InAlP2 (space group P-4m2) by G0W0@r²SCAN => onset energy of fast electron-initiated impact ionization (G0W0) 5.81 eV, computed G₀W₀ bandgap E_g entering the impact ionisation rates 2.46 eV, G0W0 onset energy for rapid impact ionization by hot holes 5.2 eV, one-shot GW lifetime of electrons 15 eV above the bottom of the conduction band 0.47 fs; vs experimental value: Al0.5In0.5P (alloy, F-43m): smallest direct gap 2.61 eV (film, 6e+17 carriers per cm³, p-type cladding layer in laser structure, photoreflectance)
monoclinic Sn2Li2S3 (space group C2/m) by G0W0@r²SCAN => onset energy of fast electron-initiated impact ionization (G0W0) 4.69 eV, G0W0 onset energy for rapid impact ionization by hot holes 4.6 eV, one-shot GW lifetime of electrons 15 eV above the bottom of the conduction band 0.50 fs, computed G₀W₀ bandgap E_g entering the impact ionisation rates 2.02 eV
orthorhombic NbCdO3Cl (space group Pnma) by G0W0@r²SCAN => onset energy of fast electron-initiated impact ionization (G0W0) 8.74 eV, G0W0 onset energy for rapid impact ionization by hot holes 14.1 eV, one-shot GW lifetime of electrons 15 eV above the bottom of the conduction band 1.08 fs, computed G₀W₀ bandgap E_g entering the impact ionisation rates 5.46 eV
tetragonal ZrMgN2 (space group I4_1/amd) by G0W0@r²SCAN => onset energy of fast electron-initiated impact ionization (G0W0) 7.92 eV, computed G₀W₀ bandgap E_g entering the impact ionisation rates 1.67 eV, G0W0 onset energy for rapid impact ionization by hot holes 4.5 eV, one-shot GW lifetime of electrons 15 eV above the bottom of the conduction band 0.94 fs
orthorhombic AlYTe3 (space group Ama2) by G0W0@r²SCAN => onset energy of fast electron-initiated impact ionization (G0W0) 5.23 eV, computed G₀W₀ bandgap E_g entering the impact ionisation rates 2.17 eV, G0W0 onset energy for rapid impact ionization by hot holes 4.6 eV, one-shot GW lifetime of electrons 15 eV above the bottom of the conduction band 0.52 fs
zircon-type VLuO4 (space group I4_1/amd) by G0W0@r²SCAN => onset energy of fast electron-initiated impact ionization (G0W0) 9.25 eV, computed G₀W₀ bandgap E_g entering the impact ionisation rates 5.28 eV, G0W0 onset energy for rapid impact ionization by hot holes 16.8 eV, one-shot GW lifetime of electrons 15 eV above the bottom of the conduction band 1.42 fs; vs experimental value: band gap 3.79 eV (normal-incidence reflectance maximum)
cubic Cd8Se7S (space group F-43m) by G0W0@r²SCAN => onset energy of fast electron-initiated impact ionization (G0W0) 7.51 eV, computed G₀W₀ bandgap E_g entering the impact ionisation rates 1.70 eV, one-shot GW lifetime of electrons 15 eV above the bottom of the conduction band 0.65 fs
AgCs2SbBr6 double perovskite (space group Fm-3m) by G0W0@r²SCAN => onset energy of fast electron-initiated impact ionization (G0W0) 7.05 eV, computed G₀W₀ bandgap E_g entering the impact ionisation rates 1.85 eV, G0W0 onset energy for rapid impact ionization by hot holes 4.7 eV, one-shot GW lifetime of electrons 15 eV above the bottom of the conduction band 1.19 fs; vs experimental value: band gap 1.64 eV (double perovskite, indirect)